First-principles data

B2 MgAg, +4.5% biaxial strain parallel to (001)
functional: PBE+D3(BJ)
remark: doubtful: the k-mesh, or the interpolation on it, may be too coarse
mean in-plane stress (negative in compression): 3.907 GPa

TiNi2Pt (Fm-3m)
functional: GGA-PBEsol
remark: without LO-TO splitting
top zone-centre optical mode: 209 1/cm

β-LiAl (Fd-3m), at 10 GPa
functional: RPBE
average volume per atom: 14.1 Å^3/atom

hexagonal cadmium telluride
functional: GGA-PBEsol
frequency of the lowest Γ-point optical mode (negative values denote imaginary frequencies): 27.00 1/cm
direction-averaged lattice contribution to the thermal conductivity at 300 K: 4.852 W/mK
κ<sub>ph</sub>(300 K) perpendicular to the c axis: 4.712 W/mK
c-axis phonon thermal conductivity κ<sub>ph</sub> at T = 300 K: 5.132 W/mK
mean phonon thermal conductivity κ<sub>ph</sub> at 300 K, excluding phonon-isotope scattering: 4.927 W/mK
experiment: CdTe (F-43m): thermal conductivity = 8 W/(m K) (295 K), thermal conductivity = 7.5 W/(m K) (300 K); CdTe (zincblende, F-43m): thermal conductivity = 0.0628 W/(cm K) (approximate)

rhombohedral ordered In<sub>0.5</sub>Al<sub>0.5</sub>N (R-3m)
functional: r²SCAN
calculated bandgap energy: 2.55 eV
experiment: In0.5Al0.5N (alloy, wurtzite, P63mc): optical gap = 2.56 eV (film, sputtered on sapphire, degenerate n-type 10^20-10^21 cm-3, Burstein-Moss shifted)

tetragonal TaRhAl<sub>2</sub> (P4/mmm)
functional: LDA
E<sub>f</sub>: -0.47 eV atom⁻¹

tetragonal In<sub>2</sub>AlP<sub>2</sub>Sb (I-4m2)
functional: PET-MAD-S 1.6 (machine-learned potential)
average volume per atom: 26.5 Å^3/atom

hexagonal lithium borocarbide (P6<sub>3</sub>/mmc), uniaxial strain ε = +1% along [1-100]
functional: GGA-PBEsol
average volume per atom: 7.6 Å^3/atom